First-principles data

When SrSiN2 (P21/c) is measured, the band gap is 4.2 eV (powder, diffuse reflectance). Within GW (G0W0 from r²SCAN), SrSiN2 in #14 is found to have a computed minimum direct band gap of 4.75 eV, a quasiparticle weight at the valence band maximum of 0.78, a Z_CBM of 0.83, a computed SOC-corrected band gap of 4.60 eV and a computed direct band gap with SOC of 4.75 eV.

C6H6Br2Cl2CuN4 in C2/c was studied in r²SCAN+rVV10, where its computed minimum direct band gap equals 1.23 eV.

FrAm2F8 in #12 was studied in hybrid DFT (HSE06), where its computed minimum direct band gap equals 0.14 eV.

Within r²SCAN+rVV10, C6H11NO2 in #2 is found to have a computed minimum direct band gap of 5.32 eV.

Within hybrid DFT (HSE06), C2H16N4O18P2U2 in #2 is found to have a computed minimum direct band gap of 4.72 eV, a computed SOC-corrected band gap of 4.49 eV and a computed direct band gap with SOC of 4.49 eV.

Within hybrid DFT (HSE06), La2HfO5 in #63 is found to have a computed minimum direct band gap of 5.11 eV, a computed SOC-corrected band gap of 5.03 eV and a computed direct band gap with SOC of 5.10 eV.

Within hybrid DFT (HSE06), ordered Y2Se2.5S0.5 in #12 is found to have a computed minimum direct band gap of 0.99 eV and a computed SOC-corrected band gap of 0.87 eV.

Within r²SCAN+rVV10, BPSe4 in P222 is found to have a computed minimum direct band gap of 1.57 eV.